DFT results

When Mg2GeSiN4 in Pc, No. 7 is calculated with hybrid DFT (HSE06), the calculated band gap is 4.88 eV.

We ran G0W0 with spin-orbit coupling on Cd3TeSe2 in P3m1, No. 156 and found that its calculated band gap is 0.96 eV.

When Na2CuAs in Cmcm, No. 63 is calculated with hybrid DFT (HSE06), the calculated band gap is 1.28 eV.

We ran hybrid DFT (HSE06) on B3 calcium monotelluride and found that its calculated band gap is 3.87 eV. As measured, CaTe (Fm-3m) has an optical gap of 4.1 eV.

We ran hybrid DFT (HSE06) on Sr8Sb4OF2 in I4/mmm, No. 139 and found that its calculated band gap is 0.65 eV.

We ran r2SCAN+rVV10 on stillwellite-type barium borophosphate and found that its calculated band gap is 6.37 eV.

When In2TeS4 in I4/m, No. 87 is calculated with DD-RSH-CAM with spin-orbit coupling, the calculated band gap is 2.60 eV.

When NdScTe3 in Cmcm, No. 63 is calculated with hybrid DFT (HSE06) (remark: 4f levels left out), the calculated band gap is 0.27 eV.